zinc-blende AlAs in F-43m was studied in r²SCAN0, where its clamped-ion dielectric permittivity ε(∞) equals 7.57. As measured, it has an electronic permittivity of 8.5. YFe3 in R-3m was studied in vdW-DF3-opt2, where its lattice constant a equals 5.020 angstrom and its lattice parameter c equals 23.973 angstrom. As measured, it has a = 5.133, c = 24.6 Å (PuNi3 type). Cs2Hg3I8 in Cm was studied in rev-vdW-DF2, where its E_form equals -0.69 eV/atom. Within BEEF-vdW, with its ensemble's spread, NdB4 in P4/mbm is found to have an E_form of -0.57 eV/atom. In experiments on it, the formation enthalpy is -266 kJ/mol (give or take 0.016, at 298 K). cubic NaClO3 was studied in revTPSS, where its elastic tensor component C33 equals 42.0 GPa, its elastic tensor component C44 equals 11.1 GPa and its elastic tensor component C66 equals 11.1 GPa. In experiments on NaClO3 (P213), the C44 is 11.6 GPa (cubic, single crystal, 298 K). rhombohedral Sb2Te3 in R-3m was studied in rVV10, where its G (polycrystalline average) equals 20.3 GPa, its polycrystalline Young's modulus E equals 50.9 GPa, its ν_iso equals 0.255, its elastic tensor component C11 equals 71.3 GPa, its elastic tensor component C12 equals 18.6 GPa and its elastic tensor component C13 equals 24.0 GPa. Experiment gives it a shear modulus of 18 GPa (polycrystal, 300 K, resonant ultrasound) and a Young's modulus of 45 GPa (polycrystal, 300 K, resonant ultrasound). AlLa in Cmcm was studied in vdW-DF2, where its E_form equals -0.42 eV/atom. Within DFT-PBEsol, La4Ni3O10 in Cmce is found to have an E_form of -2.44 eV/atom. roquesite (InCuS2) was studied in r²SCAN+D4, where its E_form equals -0.64 eV/atom. When it is measured, the formation enthalpy is -221.7 kJ/mol. Within PBE0, wurtzite CdS in P63mc (remark: of the electrons alone, at long wavelengths) is found to have a refraction index of 2.25 and a birefringence magnitude of 0.0136. Experimentally, it has a refractive index of 2.34 (at 1064 nm) and a size of the birefringence of 0.018 (single crystal, at 650 nm). Within AM05, rock-salt NaCl in Fm-3m is found to have a compression modulus of 22 GPa. When NaCl (Fm-3m) is measured, the bulk modulus is 25 GPa (cubic, polycrystal, 293 K). rock-salt CsH in Fm-3m was studied in optB88-vdW, where its G (polycrystalline average) equals 7.56 GPa, its polycrystalline Young's modulus E equals 18.4 GPa, its ν_iso equals 0.219, its elastic tensor component C11 equals 28.8 GPa, its elastic tensor component C12 equals 2.0 GPa and its elastic tensor component C13 equals 2.0 GPa. Within DFT (LDA), Y5Sn3 in P63/mcm is found to have a net magnetization of 0.00 μ_B/atom. TlAgSe2 in P-31m was studied in MS2, where its net magnetization equals 0.00 μ_B/atom. Within PBE+D3, YbP in Fm-3m is found to have a compression modulus of 72 GPa. Experimentally, it has a bulk modulus of 104 GPa (295 K, synchrotron powder X-ray diffraction under pressure). AlI3 in P21/c was studied in B3LYP (remark: it relaxed far from the starting structure), where its theoretical smallest direct band-gap energy Eg,dir equals 4.74 eV. rock-salt PbSe was studied in BLYP, where its volume equals 32.1 Å³/atom. Measurements on it find a volume of 28.67 Å³/atom (298 K, diffraction). perovskite ZrBaS3 (on the r2SCAN+rVV10 structure) was studied in G0W0 from HSE06, where its theoretical smallest direct band-gap energy Eg,dir equals 2.24 eV. As measured, it has a band gap of 1.83 eV (distorted perovskite, powder, diffuse reflectance and transmittance). FeTe2O5Br in P21/c was studied in PBE+D3 (remark: D3 may have made this false), where its local spin moment on Fe equals 3.64 μB. Experiment gives FeTe2O5Br (P21/c) an ordered moment of 4.02 μB (single crystal, for Fe, amplitude of incommensurate modulated moment, combined 1.8 K and 5 K data, neutron diffraction). Within LAK, monoclinic NiP2 is found to have a volume of 15.5 Å³/atom. When it is measured, the volume is 14.59 Å³/atom (diffraction). Within r²SCAN+D3, Al2Mn3Si3O12 garnet (remark: D3 may have made this false) is found to have a G (polycrystalline average) of 95.9 GPa, a polycrystalline Young's modulus E of 245 GPa, a ν_iso of 0.277, an elastic tensor component C11 of 316 GPa, an elastic tensor component C12 of 117 GPa and an elastic tensor component C13 of 117 GPa. As measured, it has a shear modulus of 96.3 GPa (Brillouin scattering), a Poisson's ratio of 0.274 (garnet, single crystal, 298 K, Hill average of single-crystal constants, resonance), a C11 of 309.5 GPa (spessartite, garnet, single crystal, 298 K, 95 mol% spessartite) and a C12 of 114 GPa (295 K, Brillouin scattering). tetragonal PtS was studied in HSEsol, where its E_form equals -0.65 eV/atom. Measurements on it find a formation enthalpy of -83.7 kJ/mol (powder, 298 K). Within AM05, ZB InAs is found to have a G (polycrystalline average) of 27.3 GPa, a polycrystalline Young's modulus E of 70.0 GPa, a ν_iso of 0.282, an elastic tensor component C11 of 77.3 GPa, an elastic tensor component C12 of 41.5 GPa and an elastic tensor component C13 of 41.5 GPa. When it is measured, the shear modulus is 28 GPa, the Young's modulus is 76 GPa (polycrystal), the Poisson's ratio is 0.28 (polycrystal), the C11 is 83.4 GPa (293 K) and the C12 is 45.26 GPa (single crystal, 293 K). Within BEEF-vdW, C15 Ru2La in Fd-3m is found to have a net magnetization of 0.00 μ_B/atom. Within DFT-PBEsol, 1T-PtS2 is found to have a volume of 17.6 Å³/atom. Experiment gives PtS2 (P-3m1) a volume of 18.26 Å³/atom (diffraction). γ-Si3N4 in Fd-3m was studied in revPBE, where its volume equals 8.5 Å³/atom. In experiments on Si3N4 (P63/m), the volume is 10.40 Å³/atom (295 K, diffraction). Within DFT (r2SCAN), Dy2S3 in Pnma is found to have a lattice constant a of 7.303 angstrom, a unit-cell edge length b of 3.876 angstrom and a lattice parameter c of 15.158 angstrom. When Dy2S3 (Pnma) is measured, a = 7.284, b = 3.881, c = 15.143 Å (diffraction, on the paper's own axes). In2Li2SiS6 in Cc (on the r2SCAN structure) was studied in HISS, where its theoretical E_gap equals 3.75 eV. Experiment gives it a band gap of 3.61 eV (powder). Within r²SCAN+rVV10, corrected for spin-orbit coupling, tetragonal Pt2Si is found to have an E_form of -0.71 eV/atom. Experimentally, it has a formation enthalpy of -213.4 kJ/mol. Within B3LYP, InNd4SbS9 in P43212 (on the r2SCAN structure) (remark: 4f levels left out) is found to have a theoretical E_gap of 3.54 eV. Experimentally, InNd4SbS9 (tetragonal) has a band gap of 2.12 eV. GaTlTe2 in I4/mcm was studied in vdW-DF2, where its volume equals 36.4 Å³/atom. Measurements on it find a volume of 30.48 Å³/atom (diffraction). Within AM05, huntite-type GdFe3B4O12 is found to have a compression modulus of 164 GPa.